First-principles data

AM05+U gives ZrTiO4 in Cmmm (+3% shear strain between [100] and [010]) a calculated lowest direct band-gap energy E_dir of 2.564 eV. In the lab, unstrained ZrTiO4 (alloy, Pbcn) shows a band gap of 3.65 eV (diffuse reflectance at room temperature).

mBJ predicts that rhombohedral ordered GeS₀.₅Se₀.₅ in No. 166 (remark: doubtful: the gap is so narrow that the bands may be crossed or inverted) has a calculated lowest direct band-gap energy E_dir of 0.046 eV. Experimentally, GeS0.5Se0.5 (alloy, Pnma) has a smallest direct gap of 1.38 eV (polarised absorption and photoreflectance).

GGA-PBEsol gives monoclinic FeRuS₄ in No. 10 ((010) biaxial strain, ε∥ = +1.5%, ε⊥ = 0) a calculated lowest direct band-gap energy E_dir of 0.928 eV.

HSE06@PBE predicts that Sr2PbMoO6 in Fm-3m has a calculated lowest direct band-gap energy E_dir of 1.590 eV.

GW (G₀W₀@PBEsol) predicts that tetragonal WSnLi₂O₆ in No. 83 has a calculated lowest direct band-gap energy E_dir of 3.963 eV.

HSE06@PBE predicts that trigonal Zn₂Cd₃MgS₆ in No. 156 (+1% (0001) biaxial strain) has a calculated lowest direct band-gap energy E_dir of 2.386 eV.

HSE06@PBE predicts that tetragonal ordered Hf₀.₇₅Zr₀.₂₅O₂ in No. 121 has a calculated lowest direct band-gap energy E_dir of 6.408 eV.

r²SCAN predicts that tetragonal CdRb₂F₂Cl₂ in No. 123 has a calculated lowest direct band-gap energy E_dir of 4.655 eV.

HSEsol predicts that Ge3Si in R-3m (+1.5% biaxial strain in the (0001) plane, other dimensions held) has a calculated lowest direct band-gap energy E_dir of 0.648 eV.

GGA-PBE gives monoclinic tetrachlorostannane in No. 13 a calculated lowest direct band-gap energy E_dir of 2.325 eV.

GGA-PBE gives tetragonal PdSr₂TeO₆ in No. 87 a calculated lowest direct band-gap energy E_dir of 1.172 eV.

HSE06@PBE gives orthorhombic bismuth antimonate in No. 65 a calculated lowest direct band-gap energy E_dir of 2.932 eV.

HSE predicts that hexagonal aluminium nitride in No. 194 has a calculated lowest direct band-gap energy E_dir of 3.774 eV. As measured, AlN (F-43m) has a smallest direct gap of 5.93 eV (film, spectroscopic ellipsometry).

PBEsol0 predicts that trigonal ordered CdS₀.₇₅Te₀.₂₅ in No. 156 (-3.6% (0001) biaxial strain) has a calculated lowest direct band-gap energy E_dir of 0.766 eV.

HSE06@PBE gives tetragonal Ge₂CO₂ in No. 119 (-1.6% (001) biaxial strain) a calculated lowest direct band-gap energy E_dir of 2.841 eV.

WC gives SiO2 in P6222 (+1% uniaxial strain along [0001]) a calculated lowest direct band-gap energy E_dir of 5.834 eV. In the lab, unstrained SiO2 (P42/mnm) shows an optical gap of 8.75 eV (single crystal, 290 K, optical absorption threshold).

B3LYP gives trigonal Si₃Ge₂Sn in No. 156 (-0.5% (0001) biaxial strain) a calculated lowest direct band-gap energy E_dir of 1.499 eV.

PBE0@PBE gives trigonal ordered In₀.₅Al₀.₅P in No. 156 (-2% (112̄0) biaxial strain) a calculated lowest direct band-gap energy E_dir of 2.906 eV. Experimentally, In0.5Al0.5P (alloy, F-43m) has a smallest direct gap of 2.69 eV (film, 5 K).

HSE06@PBE predicts that Ge3Si3N8 in Pm (-1.5% uniaxial strain along [100]) has a calculated lowest direct band-gap energy E_dir of 4.966 eV.

GW (G₀W₀@PBE) gives monoclinic ordered Ta₀.₇₅Nb₀.₂₅N in No. 5 (+3.38% shear deformation between [010] and [100]) a calculated lowest direct band-gap energy E_dir of 0.988 eV.

GW (G₀W₀@PBE) predicts that tetragonal ordered Mg₀.₅Zn₀.₅O in No. 115 (+1.2% (001) biaxial strain) has a calculated lowest direct band-gap energy E_dir of 3.567 eV. Measurements on Mg0.5Zn0.5O (alloy, P63mc) find a band gap of 4.5 eV (film).

GGA-PBEsol gives tetragonal SnPb₂Se₂Te in No. 107 (uniaxial strain ∥ [100]: -0.75%) (remark: doubtful: the gap is so narrow that the bands may be crossed or inverted) a calculated lowest direct band-gap energy E_dir of 0.234 eV.

rev-vdW-DF2 predicts that hexagonal ordered W₀.₇₅Mo₀.₂₅O₂ in No. 187 has a calculated lowest direct band-gap energy E_dir of 1.080 eV.

LDA predicts that monoclinic ordered SnS₁.₂₅Se₀.₇₅ in No. 8 (Cm site ordering, fraction of unlike pairs = 33%) has a calculated lowest direct band-gap energy E_dir of 0.674 eV. Measurements on SnS1.25Se0.75 (alloy, P-3m1) find an optical gap of 1.71 eV (300 K, piezoreflectance).

GW (G₀W₀@PBE) predicts that rutile titanium(IV) oxide (uniaxial strain ∥ [001]: +1%) has a calculated lowest direct band-gap energy E_dir of 3.172 eV. In experiments on unstrained TiO2 (rutile, P42/mnm), the smallest direct gap is 3.2 eV.

HSE06@PBE gives monoclinic ordered MgIn₀.₅Al₁.₅O₄ in No. 8 (using the Cd₂InAl₃O₈ cell parameters) a calculated lowest direct band-gap energy E_dir of 4.229 eV.

revPBE predicts that tetragonal Sn₂HfO₆ in No. 139 has a calculated lowest direct band-gap energy E_dir of 1.190 eV.

GW (G₀W₀@PBE) gives monoclinic Si₂CO₆ in No. 5 (external pressure of 8 GPa) a calculated lowest direct band-gap energy E_dir of 10.05 eV.

HSEsol predicts that an ultrathin sheet of ordered GeS₁.₅Se₀.₅ (using the Sn₂S₃Se cell parameters) has a calculated lowest direct band-gap energy E_dir of 1.387 eV.

HSEsol predicts that tetragonal InBP₂ in No. 115 has a calculated lowest direct band-gap energy E_dir of 0.464 eV.

PBE+D3(BJ) gives tetragonal CaLi₄N₂ in No. 141 a calculated lowest direct band-gap energy E_dir of 1.599 eV.

LAK gives trigonal B₂CSe in No. 156 (using the B₂CS cell parameters) a calculated lowest direct band-gap energy E_dir of 3.352 eV.